Calculated properties

HSE06@PBE gives a sheet of 3R-WS2 [R3m] (4 layers) a calculated bandgap of 1.5 eV. Experimentally, WS2 (R3m) has a band gap of 2.38 eV (nanostructure, 1 layer, 295 K, scanning tunnelling spectroscopy).
HSE06@PBE gives AlN (aluminum nitride) [F-43m] a calculated bandgap of 4.6 eV. In the lab, AlN (F-43m) shows a band gap of 5.34 eV (zincblende).
PBE+D3(BJ) predicts that ordered GaTe0.5Se0.5 [Cm] has a calculated bandgap of 0.9 eV. In the lab, GaTe0.5Se0.5 (alloy, monoclinic, C2/m) shows a band gap of 1.8 eV (nanostructure, photoluminescence).
HSE06@PBE gives the (001) rutile germanium dioxide surface [P42/mnm] (4.3 Å thick layer) a calculated bandgap of 2.3 eV. As measured, bulk GeO2 (rutile, P42/mnm) has a band gap of 4.68 eV (10 K, optical absorption).
HSE06@PBE predicts that the (010) AlGa5P6 surface [Cm] (5.8 Å thick layer) has a calculated bandgap of 1.0 eV.
HSE06@PBE predicts that ordered GaP0.8Sb0.2 [Imm2] has a calculated bandgap of 1.2 eV.
r2SCAN predicts that ordered Sc0.6In0.4N [I4/mmm] has a calculated bandgap of 0.9 eV.
rev-vdW-DF2 gives ordered Sn0.5Ge0.5SSe [C2/m] (remark: doubtful: the gap is so narrow that the bands may be crossed or inverted) a calculated bandgap of 0.1 eV.